DFT results

1. YAlO3 (R32), Hf substitutional on Y, 1/8 substitution: SCAN net magnetic moment of the simulation cell (spin only) 1 Bohr magnetons, maximum site-projected spin moment 0.438 Bohr magnetons
2. Co4Sb3AsS4 (R3): DFT (PBEsol) V/N 15.4 A^3/atom
3. ScBiAl2O6 (P42/mcm): DFT-LDA (remark: doubtful: it includes the strain energy of another functional's geometry) formation energy per atom -2.81 eV per atom
4. Au5CuSn6 (P-3m1): SevenNet-l3i5 (machine-learned potential) Hill-averaged shear modulus GH 14.70 GPa, VRH Young's modulus 41.19 GPa, C11 88.53 GPa, C12 62.18 GPa, C13 58.28 GPa, C33 87.79 GPa
5. Sn2SO, two-dimensional structure: HSE06 hybrid DFT (remark: doubtful: it includes the strain energy of another functional's geometry) ΔE_mix vs. isostructural 2D SnO and 2D SnS 110.8 meV atom⁻¹
6. NbWS2Se2 (P3m1), P substituting for S (next to 3 Nb), 1 in 8: PBE+D3(BJ) a 3.291 Å, lattice parameter c 12.33 Å, ⟨dNN⟩ (dopant site, 3-fold coordination) 2.426 Å, relative change in volume per atom 0.075 %
7. Ga8PN7 (Fm-3m): MACE-MPA-0 (machine-learned potential) formation energy per atom 0.10 eV per atom
8. In2AlP2Sb (P-3m1): DFT-LDA density of states within about 0.4 eV of the Fermi energy 0.368 states/eV per atom
9. InGaMgO4 (R3m), (11-20) surface plane, t_film = 6.6 Å: MACE-MPA-0 (machine-learned potential) E_surf 1.05 J m-2
10. TlInS2-II, (11-20) surface plane, t_film = 7.7 Å: WC computed VBM–CBM gap 0.92 eV; vs measured: bulk TlInS2 (C2/c): band gap = 2.2 eV (indirect)
11. InGaSeTe, Pb substituting for Ga in a sheet, 1 in 9: HSE06 hybrid DFT (remark: doubtful) net magnetic moment of the simulation cell (spin only) 1 Bohr magnetons
12. TaWMo2P4 (Cm), neutral interstitial P, 24-site supercell, all Δμ = 0 relative to the elemental phases: DFT-LDA (remark: doubtful: it includes the strain energy of another functional's geometry) E_form 3.69 eV
13. 4H-Ge: DFT (PBE) V/N 24.0 A^3/atom; vs measured: Ge (Fd-3m): volume = 22.64 Å³/atom (298 K, diffraction)
14. ordered InTe0.5Se0.5 (R3m): PET-OMAD-S+D3(BJ) (machine-learned potential) lowest zone-center optical phonon frequency (negative if imaginary) 22.46 cm⁻¹
15. TaWN2 (P3m1), (11-20) surface, 9.2 Å film: DFT (PBE) E_surf 1.08 J m-2
16. TiSi (Cmmm), (010) surface plane, t_film = 10.5 Å: revPBE E_vac − EF 3.52 eV
17. ordered In0.8Ga0.2P0.8As0.2 (Cm): PET-OMat-S+D3(BJ) (machine-learned potential) (remark: without LO-TO splitting) maximum zone-center phonon frequency (no LO-TO splitting) 349 cm⁻¹
18. ordered Zn0.5Hg0.5S0.5Te0.5 (P3m1), (11-20) surface plane, t_film = 6.5 Å: r2SCAN meta-GGA computed VBM–CBM gap 1.76 eV
19. Mg2ZnO3 (Immm), (001) surface, 13.6 Å film: DFT (PBE) VBM depth below vacuum 4.39 eV
20. tetragonal CsHF2: PET-MAD-S 1.6 (machine-learned potential) formation energy per atom -2.42 eV per atom; vs measured: formation enthalpy = -904.2 kJ/mol, or -2.343 eV/atom (298 K)
21. SrLa (P-6m2), (11-20) surface plane, t_film = 11.6 Å: PBE+D3(BJ) density of states within about 0.2 eV of the Fermi energy 1.911 states/eV per atom
22. Hf4CN2 (I-4m2): DFT (PBE) density of states within about 0.4 eV of the Fermi energy 0.491 states/eV per atom, Hf4N3–Hf4C3 mixing energy (I4/mmm endmembers as reference) -6.903 meV atom⁻¹
23. Hf3ZrS8, sheet: rev-vdW-DF2 electron affinity 5.54 eV
24. ordered Sc0.8In0.2N (C2/m): PET-OMAD-S (machine-learned potential) (remark: without LO-TO splitting) maximum zone-center phonon frequency (no LO-TO splitting) 596 cm⁻¹